Within SevenNet-0 (machine-learned potential), K5NaTe3 in P-62m is found to have a mean atomic volume of 43.7 Å³/atom.
Within PBE+U, orthorhombic Ag2Eu2Ge3 in Cmcm, orthorhombic is found to have a maximum local spin moment of 6.730 Bohr magnetons.
Experimentally, Li2O (Fm-3m) has a highest zone-centre phonon of 520 cm⁻¹ (antifluorite, powder, Raman spectroscopy). Within PET-MAD-S 1.6 (machine-learned potential), alpha-Li2O (remark: without LO-TO splitting) is found to have a highest optical phonon frequency at Γ of 563 cm^-1.
HfZr3O8 in Amm2 was studied in mBJ, where its calculated band-gap energy equals 5.10 eV.
Within HSE06@PBE, monoclinic Sn3Ge3SeS2Te3 in Cm, monoclinic is found to have a calculated band-gap energy of 0.76 eV.
orthorhombic ordered Sn0.5Si0.5O2 in Cmmm, orthorhombic (biaxially strained by -1% in the (001) plane) was studied in GGA-PBE, where its min. optical phonon freq. at Γ (imag. as negative) equals 136.7 cm^-1 and its ε∞ (isotropic average) equals 4.156.
Within PBE+D3(BJ), ScB5P6 in P-62m (on the lattice of AlB5P6) (remark: doubtful) is found to have an electronic density of states near the Fermi level (within about 0.4 eV) of 0.121 states/eV per atom.
Within GGA-PBEsol, monoclinic Si5C3 in Pm, monoclinic (+2% uniaxial deformation along [100], cell otherwise fixed) is found to have an electronic density of states near the Fermi level (within about 0.2 eV) of 0.149 states/eV per atom, an E_strained − E_unstrained of 4.492 meV per atom and a uniaxial stress (tension positive) of 6.044 GPa.
tetragonal Al2Na2SiAs in P4mm, tetragonal was studied in revPBE (remark: doubtful: it includes the strain energy of another functional's geometry), where its E_f equals -0.22 eV atom⁻¹.
tetragonal ordered BaZr0.5Ti0.5O3 in P4/mmm, tetragonal (biaxially strained by -2.4% in the (001) plane) was studied in HSE, where its calculated Eg (direct) equals 3.862 eV.
Zn2SeTe in Pm (-2.25% biaxial strain in the (001) plane, other dimensions held) was studied in r²SCAN, where its effective mass of electrons equals 0.13 m₀.
Within GGA-PBE, MoSiC2 in P3m1 (+2.4% biaxial strain in the (0001) plane) is found to have an electronic density of states near the Fermi level (within about 0.2 eV) of 0.318 states/eV per atom, an average vF of 3.276 10⁵ m/s, an E_strained − E_unstrained of 17.63 meV per atom and an average in-plane normal stress (+ tensile, − compressive) of 9.549 GPa.
SrLaCuO4 in Cmmm was studied in rSCAN (remark: doubtful: it includes the strain energy of another functional's geometry), where its E_f equals -2.52 eV atom⁻¹.
cubic SrHF in F-43m, cubic (biaxially strained by +1.5% in the (001) plane) was studied in LAK, where its mean atomic volume equals 16.9 Å³/atom.
As measured, Nb (Im-3m) at ambient pressure has a volume of 18.07 Å³/atom (diffraction). Within GGA-PBE, Nb (at p = 2 GPa) is found to have a mean atomic volume of 17.8 Å³/atom.
Within PW91, trigonal SnCdCu2O4 in P-3m1, trigonal (biaxially strained by -0.75% in the (0001) plane) is found to have a magnetization M of 0.00 μB/atom.